Q: What does r2SCAN-L give for ZrTiPt2Ni2Cd2 [#115] (2:2 superlattice) (remark: doubtful: it includes the strain energy of another functional's geometry)?
A: The formation energy from the elements is -0.4 eV per atom.

Task: estimate the DFT (PBEsol) result for SrMg2SnGe [#107] (3:3 superlattice).
Answer: formation energy from the elements -0.5 eV per atom

Task: estimate the BEEF-vdW result for Sr2Ca2NiCo3 [#25] (1:1 superlattice) (remark: doubtful: it includes the strain energy of another functional's geometry).
Answer: formation energy from the elements 0.2 eV per atom

Task: estimate the SOGGA result for full-Heusler TiCo2Sn.
Answer: formation energy from the elements -0.5 eV per atom
Measurements on TiCo2Sn (Fm-3m) find a formation enthalpy of -154 kJ/mol (powder, 298 K, high-temperature direct synthesis calorimetry).

Task: estimate the HSE06 hybrid DFT result for FeReAu2Ga4 [Pmm2] (1 + 1 superlattice) (remark: doubtful: it includes the strain energy of another functional's geometry).
Answer: formation energy from the elements 0.0 eV per atom

Task: estimate the PET-OMAD-S (machine-learned potential) result for Sr2Pt6BC [#99] (2:2 superlattice).
Answer: formation energy from the elements -0.4 eV per atom

Q: What does HSE06 hybrid DFT give for ordered Nb2Se1.5S1.5 [#2] (2:2 superlattice)?
A: The formation energy from the elements is -1.1 eV per atom.

Q: What does HSE06 hybrid DFT give for AgAuIn4 [#164] (4:4 superlattice)?
A: The formation energy from the elements is -0.1 eV per atom.

Task: estimate the r2SCAN meta-GGA result for Hf2SiGeO8 [#119] (1:1 superlattice).
Answer: formation energy from the elements -3.2 eV per atom

Q: What does HSE06 hybrid DFT give for Sr4BiSbBr2 [#11] (2:2 superlattice)?
A: The formation energy from the elements is -1.6 eV per atom.

Q: What does r2SCAN meta-GGA give for MgY3Al2 [#123]?
A: The formation energy from the elements is -0.4 eV per atom.

Task: estimate the DFT (PBEsol) result for SbNbO4 [#36].
Answer: formation energy from the elements -2.2 eV per atom